Computed values

Calculations on ReMn₂Si [Fm3̄m] with GGA-PBEsol (remark: doubtful) yield an average DOS within approximately ±0.2 eV of the Fermi level of 0.646 states/eV per atom.
Calculations on ZnCdSn4O6 [Cm] (+0.75% biaxial strain in the (010) plane) with GGA-PBE yield a cell length a of 9.972 Å, a unit cell dimension b of 5.486 Å, a c-axis length of 8.659 Å, a density of 5.706 g/cc, a mean distance to the closest neighbouring atom of 2.161 Å and a distance from oxygen to the closest atom in its first coordination shell of 2.095 Å.
Calculations on ScNbH₂ [Pmmm] with r²SCAN yield an average DOS within approximately ±0.2 eV of the Fermi level of 0.384 states/eV per atom.
Calculations on Cu₂CoZr₂F₁₄ [C2/m] with PBE+U yield a cell length a of 9.056 Å, a unit cell dimension b of 6.469 Å, a c-axis length of 9.145 Å and a lattice angle β of the conventional cell of 93.10 °.
With PET-MAD-S 1.6+D3(BJ) (machine-learned potential), we obtain for cristobalite-type BAsO4 [I-4] a mean atomic volume of 11.3 Å^3/atom. When BAsO4 (I-4) is measured, the volume is 11.26 Å³/atom (diffraction).
With r²SCAN, we obtain for HfZrPt₆B [P4mm] an average DOS within approximately ±0.2 eV of the Fermi level of 0.285 states/eV per atom.
Calculations on NiAs2 [C2/c] with LDA yield an E_f of -0.17 eV atom⁻¹.
With MACE-MPA-0 (machine-learned potential), we obtain for Ta₄Co₇Ge₆ [Im3̄m] (remark: without LO-TO splitting) a top zone-centre optical mode of 295 cm-1.
Calculations on TiO2 [P42/nmc] with revPBE yield a theoretical band gap of 2.48 eV. Experiment gives TiO2 (phase not stated) a band gap of 3.05 eV (above 800 K).
With PET-OMat-S (machine-learned potential), we obtain for a sheet of PbSb2Te4 an E_f of -0.20 eV atom⁻¹.
Calculations on Hg₃SSeTe [P3m1] (+0.8% isotropic strain within the (0001) plane) with PBE0 (remark: doubtful: the k-mesh, or the interpolation on it, may be too coarse) yield a theoretical minimum direct energy gap of 0.662 eV.
With GGA-PBEsol, we obtain for Ba₂TaRuO₆ [P4/mmm] a theoretical band gap of 0.00 eV.
Calculations on a sheet of MoNbTe₄ with GGA-PBEsol yield an average DOS within approximately ±0.2 eV of the Fermi level of 0.751 states/eV per atom.
Calculations on SrHfO₃ (strontium hafnate) [R3m] with GW (G0W0 from PBE) yield a theoretical band gap of 5.49 eV. Experimentally, SrHfO3 (cubic perovskite, Pm-3m) has a band gap of 6.1 eV.
With GGA-PBE, we obtain for SnO₂ (tin dioxide) [P3₂21] a cell length a of 5.482 Å, a c-axis length of 6.383 Å, a density of 4.519 g/cc, a mean distance to the closest neighbouring atom of 1.968 Å, a distance from oxygen to the closest atom in its first coordination shell of 1.968 Å and a maximum distance from O to its first-shell neighbors of 1.976 Å. Experimentally, SnO2 (P42/mnm) has a density of 7 g/cm³ (288 to 298 K).
Calculations on Ga₇AlAs₈ [Cm] with GGA-PBE yield a hole effective mass (harmonic mean over directions) of 0.056 m_0.